| Formula | Symmetry | System | lab value | Functional | Remark | Volume [Å³/atom] |
|---|---|---|---|---|---|---|
| trigonal NaLiTa2S4 | P-3m1 | biaxially strained by -0.5% in the (0001) plane | - | LDA+SOC | - | 15.7 |
| tetragonal K2Na2SSe | P4mm | - | - | vdW-DF-cx | - | 27.6 |
| Ba3ZnN2O | P4/mmm | - | - | r2SCAN | - | 22.1 |
| trigonal tellurium | P3_121 | uniaxial strain ε = +0.5% along [0001] | unstrained Te (P3221): volume = 33.77 Å³/atom (diffraction) | HSE06 | - | 36.4 |
| monoclinic LuYBi2 | C2/m | - | - | HISS | - | 30.7 |
| SbBP2 | P3m1 | - | - | HSEsol | - | 18.5 |
| rhombohedral CdZnAl4O8 | R3m | - | - | PBEsol | - | 10.1 |
| monoclinic PbB2SO2F2 | Cm | - | - | r2SCAN+rVV10 | - | 12.5 |
| TiTa2W | Immm | - | - | PET-OMAD-S (machine-learned potential) | - | 16.8 |
| tetragonal Mn3AsTe4 | I-42m | - | - | PBEsol | not the ground state | 30.5 |
| rhombohedral Lu2RuNi3 | R-3m | biaxially strained by -3.6% in the (10-10) plane | - | HSE06 | - | 14.7 |
| In5GaAs2P4 | C2 | - | - | GAM | - | 26.7 |